With r2SCAN+rVV10, we obtain for ScYS$_{3}$ [Pnma] a volume per atom of 21.1 Å³ per atom.
Calculations on InPtSc$_{2}$ [Fm$\bar{3}$m] with DFT-r2SCAN yield a density of 8.38 g/cm^3, an E$_{coh}$ of 4.88 eV atom⁻¹ and a density of states at the Fermi energy of 0.564 per eV per atom.
With DFT-PBEsol, we obtain for Ta$_{3}$Sb$_{5}$O$_{16}$ [P$\bar{1}$] a density of 7.23 g/cm^3 and an energy above the convex hull of competing phases of 2 meV atom⁻¹.
With r2SCAN+rVV10, we obtain for a (0001)-oriented Mg$_{4}$KSbTe$_{3}$ surface [P$\bar{3}$m1] (remark: about 0.4 eV less on a face of like energy) a depth of the valence band maximum below the vacuum level in semilocal DFT of 1.91 eV and a semilocal EA of 0.31 eV.
Calculations on TlPaO3 [Pm-3m] with DFT-HSE06 yield a calculated bandgap of 4.15 eV.
With DFT-r2SCAN, we obtain for Zr(TeO3)2 [P41212] a bulk elastic modulus of 31 GPa.
With r2SCAN+rVV10, we obtain for a (103)-oriented AuZnAgSiS$_{4}$ surface [I$\bar{4}$] an E$_{surf}$ of 0.52 J/m^2.
With a learned potential, on a structure that the potential relaxed and DFT didn't, we obtain for Y11Ta4MoO28 [P1] a MLIP-relaxed volume (no DFT relaxation) of 12.96 Å³ per atom, an energy of formation ΔE$_{f}$ from a machine-learned interatomic potential at the geometry optimized with that potential rather than DFT of -3.647 eV atom⁻¹ and a MLIP energy above competing phases (MLIP-relaxed structure, no DFT relaxation) of 38 meV atom⁻¹.
With r2SCAN+rVV10, we obtain for Sr$_{2}$GeSe$_{2}$S$_{2}$ [Ama2] an ECS flatness of 1.05 and an area-averaged γ of the equilibrium crystal shape (ECS) of 0.61 J/m^2.
With r2SCAN+rVV10, we obtain for MnGa2Se4 [I-4] a ΔE$_{f}$ of -0.77 eV atom⁻¹.
With DFT-r2SCAN, we obtain for SnPd$_{6}$Pa [Fm$\bar{3}$m] a density of 12.25 g/cm^3, an energy above the convex hull of competing phases of 30 meV atom⁻¹, an E$_{coh}$ of 4.88 eV atom⁻¹ and a density of states at the Fermi energy of 0.71 per eV per atom.
Calculations on Sc4O4(OH)2S [R-3m] with vdW-DF-cx yield a volume per atom of 11.0 Å³ per atom.
Calculations on alpha-MoTe$_{2}$ with r2SCAN+rVV10 yield a volume per atom of 25.7 Å³ per atom. In the lab, it shows a volume of 24.96 Å³/atom (diffraction).
Calculations on In$_{2}$Mg$_{3}$Cl$_{8}$ [R$\bar{3}$m] with DFT-HSE06 yield a calculated smallest direct band-gap energy E$_{g}$,dir of 4.23 eV.
Calculations on a (101)-oriented CuThCsPo$_{3}$ surface [Pnma] with r2SCAN+rVV10 yield an E$_{surf}$ of 0.25 J/m^2.
With DFT-r2SCAN, we obtain for a (100)-oriented SnCoHf surface [F$\bar{4}$3m] (remark: on (100), next to Co and Hf) a r2SCAN dissociative adsorption energy of NH$_{3}$ (adjacent fragments) of -2.55 eV.
Calculations on GaLiTe$_{2}$ [Pna2$_{1}$] with DFT-HSE06 yield a calculated bandgap of 2.42 eV. In the lab, GaLiTe2 (chalcopyrite, I-42d) shows a band gap of 2.41 eV (single crystal, 298 K).
Calculations on La$_{7}$Ni$_{8}$ScO$_{32}$ [P1] with r2SCAN+U yield a magnetization M of 0.00 μ_B/atom.
Calculations on Ca2Si5N8 [P21] with DFT-HSE06 yield a magnetization M of 0.00 μ_B/atom.
Calculations on Bi$_{2}$Ge$_{2}$O$_{7}$ [Fd$\bar{3}$m] with G0W0 with spin-orbit coupling yield a calculated bandgap of 3.95 eV.
With DFT-r2SCAN, we obtain for a (2$\bar{1}$$\bar{1}$2)-oriented Sn$_{9}$As$_{6}$OS$_{2}$ surface [P31m] an E$_{surf}$ of 0.22 J/m^2.
With rev-vdW-DF2, we obtain for NaPtAsS2 [P21] a magnetization M of 0.00 μ_B/atom.
With DFT-r2SCAN, we obtain for a (101)-oriented Y$_{2}$Si$_{2}$O$_{7}$ surface [P4$_{1}$2$_{1}$2] an E$_{surf}$ of 1.31 J/m^2.
With DFT-r2SCAN, we obtain for Hf$_{3}$SiO$_{8}$ [C2] a magnetization M of 0.00 μ_B/atom.